Pd5Pb(10-13) slab (P6/mmm) / r²SCAN (remark: perhaps lowered by a distortion) / surface energy: 0.87 J/m²
LaAsS (Pnma) / r²SCAN+rVV10 / bulk modulus: 75 GPa
PdCu2Be6 (I4/mmm), neutral copper-site vacancy (V_Cu), in the copper-rich limit / r²SCAN+rVV10 / formation energy: 1.50 eV
ZrCuSi(210) slab (Pnma) / r²SCAN / surface energy: 1.81 J/m²
In5Zr5Nb4N6 (P3m1) / r²SCAN / density: 7.86 g/cm³ / cohesive energy: 5.81 eV/atom / states at Fermi level: 0.355 per eV per atom
MnNi12Si12 (Pmmm) / r²SCAN / shear modulus: 104 GPa / Young's modulus: 263 GPa
La3Si6N11 (P4bm) / an estimate of Ce³⁺'s light (PBEsol ΔSCF and a learned potential's force constants) / estimated Stokes shift of Ce³⁺: 0.36 eV / estimated width of each of Ce³⁺'s two emission bands at 300 K: 257 meV
monoclinic beta-MoO3(102) slab / r²SCAN / surface energy: 0.29 J/m²
CdZnSeS (P2221) / r²SCAN / binding energy of a hydrogen-like donor: 22.8 meV / orbital radius of a hydrogen-like donor: 33.2 Å / static permittivity that screens a point charge: 9.5
TlGaO2 (I-42d) / r²SCAN+rVV10 / magnetic moment: 0.00 μB per atom
MnScAlO4 (Pnma) / r²SCAN+U / largest atomic moment: 4.24 μB / magnetisation: 0.00 T / lead of parallel spins over the best other order: -15 meV per magnetic atom
delta-UO3 / r²SCAN / bulk modulus: 162 GPa
Si9O4N6 (Cm) / r²SCAN / bulk modulus: 128 GPa
Ag3Zn(10-10) slab (P6_3/mmc) / r²SCAN / surface energy: 0.93 J/m²
In4SbAs3 (P21/m) / r²SCAN+rVV10 / magnetic moment: 0.00 μB per atom
CaN4 (I4_1/amd) / PBEsol / shear modulus: 15 GPa / Young's modulus: 39 GPa
TlSrHfSbO6 (F-43m) / r²SCAN / hole self-trapping energy: 0.34 eV / depth of the self-trapped hole's level: 1.08 eV
SrNd2O4 (Pnma), elements: metals / r²SCAN / energy of the cheapest swap of two unlike atoms: 0.57 eV
β-SiB3 / HSE06 / volume: 10.1 Å³ per atom
AgCu2AsS4 (Pmn2_1) / HSE06+D3 / theoretical least direct gap: 1.67 eV / theoretical band gap with spin-orbit coupling: 1.66 eV / density: 4.82 g/cm³ / energy above competing phases: -2 meV/atom
Hf2CO2 (P-3m1) / r²SCAN+rVV10 / bulk modulus: 250 GPa
Nb2O5 (Pnma) / r²SCAN / formation energy: -2.85 eV per atom; vs experiment: Nb2O5 (phase not stated): formation enthalpy -455.2 kcal/mol, or -2.82 eV/atom (298 K, combustion calorimetry)
RbNaCuP(010) slab (Pmmn) / r²SCAN / surface energy: 0.13 J/m²
Mg3WO6 (Ia-3) / r²SCAN / shear modulus: 88 GPa / Young's modulus: 220 GPa
Zn2VF6 (P4_2/mnm) / r²SCAN+U / density: 4.60 g/cm³ / energy above competing phases: 3 meV/atom
Tl2HfO3 (Pnma) / r²SCAN / volume: 17.8 Å³ per atom
Lu2Te3 (C2/m) / r²SCAN+D4 / bulk modulus: 26 GPa
TiSnO2F4(001) slab (P-1) / band alignment in G0W0 (on r²SCAN's bands) / ionisation energy by G0W0: 11.44 eV / electron affinity by G0W0 at the most stable face: 5.16 eV
rhombohedral CsGeCl3 (R3m) / HSE06 / theoretical band gap: 2.43 eV
ScClF2 (C2/m) / HSE06+D3 / volume: 17.2 Å³ per atom
Sc2BrF5 (P4/mmm) / r²SCAN / energy above competing phases: 23 meV/atom
FeSn2 (I4/mcm) / r²SCAN / formation energy: 0.12 eV per atom